DFT results

Within DFT-HSE06, UAuP2 (I4/mmm) is found to have a density of states within about 0.2 eV of the Fermi level of 0.256 states/eV per atom and a spin polarisation near the Fermi level of 17.53 %.
Within DFT-r2SCAN, NaGaBi (C2/m, monoclinic) is found to have a lattice constant a of 10.61 Å, a lattice constant b of 4.488 Å, a lattice constant c of 7.399 Å, a density of 5.761 g/cm³ and a β of the conventional cell of 99.10 °.
Within DFT-HSE06, Na2LaBiSe4 (P2/m, monoclinic) is found to have a formation energy of -1.4 eV per atom.
Within MACE-MPA-0 (machine-learned potential), Fe5Co2Pd (R3m) is found to have a formation energy of 0.1 eV per atom.
CTe14 (R-3m) was studied in DFT (LDA), where its electron effective mass equals 0.17 electron masses.
Within MS-B86bl, YbNi2As2 (I4/mmm) (+2% biaxial strain in the (100) plane) is found to have a density of states within about 0.2 eV of the Fermi level of 0.483 states/eV per atom, an energy relative to the unstrained cell of 8.238 meV/atom and a mean in-plane stress, positive in tension of 3.865 GPa.
Within DFT-PBEsol, Ti2W2N3 (I4/mmm, tetragonal) is found to have a formation energy of -1.2 eV per atom.
C6N6Se3 (P21/m, monoclinic) was studied in HSE06+D3(BJ), where its calculated smallest direct gap equals 1.152 eV.
When SnSe2 (P-3m1) at ambient pressure is measured, the band gap is 1.05 eV (approximate value). Within HSE06+D3(BJ), 18R-SnSe2 (P = 2 GPa) is found to have a calculated band gap of 1.1 eV.
In experiments on unstrained ZrS3 (P21/m), the hole mass is 0.87 m_e (along b, nano-ARPES). Within r2SCAN+D3(BJ), ZrS3 (Cmcm) (+1% uniaxial strain along [001]) (remark: doubtful) is found to have a hole mass (harmonic mean over directions) of 2.019 m_e.
Hf2Fe2Ir4CoNi3Ga4 (Fmm2, orthorhombic) was studied in BLYP, where its magnetic moment equals 0.4 μB per atom.
Within PET-OMat-S (machine-learned potential), In3Al2GaN5P (Cm, monoclinic) is found to have a volume of 15 Å³ per atom.
Mg2GeS4 (P-3m1, trigonal) was studied in DFT-r2SCAN, where its calculated band gap equals 2.2 eV.
Within DFT-PBEsol, Ag4Au5Pd (P2/m, monoclinic) is found to have a lowest optical phonon at the zone centre (negative if imaginary) of 55.48 cm⁻¹.
BaSrSn4 (P2/m, monoclinic) was studied in DFT-PBEsol, where its formation energy equals -0.6 eV per atom.
V2MoTe6 (C2/m, monoclinic) (uniaxial [100] strain of +1.5%, laterally clamped) was studied in rVV10 (remark: doubtful), where its density of states within about 0.2 eV of the Fermi level equals 0.457 states/eV per atom.
Within DFT-PBEsol, CaLa3Pd2Si2 (P1, triclinic) is found to have a volume of 25 Å³ per atom.
Within MACE-MPA-0 (machine-learned potential), Zr2MnIr2NiAl2 (Fmm2) is found to have a lowest optical phonon at the zone centre (negative if imaginary) of 44.43 cm⁻¹.
SiSn (P-3m1, trigonal) (uniaxial [11-20] strain of +2%, laterally clamped) was studied in DFT-PBEsol, where its energy relative to the unstrained cell equals 3.712 meV/atom and its uniaxial stress, positive in tension equals 2.122 GPa.
FeMn2TiO6 (R3, rhombohedral) was studied in DFT-HSE06, where its calculated band gap equals 0.0 eV.
Rb3SbF6 (R3, rhombohedral) ((0001) plane strained biaxially by +2%) was studied in DFT-HSE06 (remark: doubtful), where its electron effective mass equals 1.95 electron masses.
CrAu4 (I4/m, tetragonal) (parallel spins) was studied in LDA (VWN), where its magnetic moment equals 0.7 μB per atom.
CsAlAsH (P3m1, trigonal) ((0001) plane strained biaxially by +1.6%) was studied in DFT-HSE06, where its electron effective mass equals 0.18 electron masses.
URu3B2 (P6/mmm) was studied in MS-B86bl, where its density of states within about 0.2 eV of the Fermi level equals 0.573 states/eV per atom, its spin polarisation near the Fermi level equals 27.39 % and its largest spin moment on one atom equals 1.533 μB.
anti-K2NiF4-type Ca4Bi2O was studied in r2SCAN+rVV10 (remark: doubtful: it includes the strain energy of another functional's geometry), where its formation energy equals -1.8 eV per atom.
Within r2SCAN+rVV10, α-La2WO6 ((001) plane strained biaxially by -1.5%) (remark: doubtful) is found to have a hole mass (harmonic mean over directions) of 2.456 m_e.
Measurements on unstrained SiO2 (P6222) find a volume of 13.23 Å³/atom (diffraction). high quartz (SiO2) (-0.8% uniaxial deformation along [0001]) was studied in optB88-vdW, where its volume equals 14 Å³ per atom.
CaLaMn4Ge4 (P4/mmm, tetragonal) was studied in HSE03, where its magnetic moment equals 1.7 μB per atom.
Co6PdNi (Pmm2, orthorhombic) was studied in MGGAC, where its density of states within about 0.2 eV of the Fermi level equals 0.724 states/eV per atom, its spin polarisation near the Fermi level equals -63.80 % and its largest spin moment on one atom equals 1.959 μB.
Within DFT (LDA), TaCo (P4/mmm) (on the lattice of TaPd) is found to have a density of states within about 0.2 eV of the Fermi level of 1.285 states/eV per atom, a mean Fermi velocity of 3.903 10⁵ m/s and a largest spin moment on one atom of 0.000 μB.
Within r2SCAN+D3(BJ), C10H12Cl2AgN4O2 (P-1, triclinic) (P = 3 GPa) (remark: doubtful: the average over energy may be far from the value at the Fermi level itself, and can even change the other way) is found to have a density of states within about 0.4 eV of the Fermi level of 0.087 states/eV per atom.
C2F4 (P21/c, monoclinic) (P = 2 GPa) was studied in B1WC, where its calculated band gap equals 6.7 eV.